Computed values

| Formula | Space group | Method | Result | experiment |
|---|---|---|---|---|
| SnSe | R3m | r2SCAN+rVV10 | hole mass (in the ab plane) 0.13 m_e; hole mass (along c) 0.11 m_e | SnSe (orthorhombic Pnma layered): hole mass = 0.16 m_e (single crystal, along c, 20 K, ARPES); SnSe (orthorhombic, distorted NaCl, Pnma): hole mass = 0.15 m_e |
| LiAgPuO4 | Imma | r²SCAN | hole mass (along b) 2.2 m_e; hole mass (along c) 5.5 m_e; hole mass (along a) 6.5 m_e | - |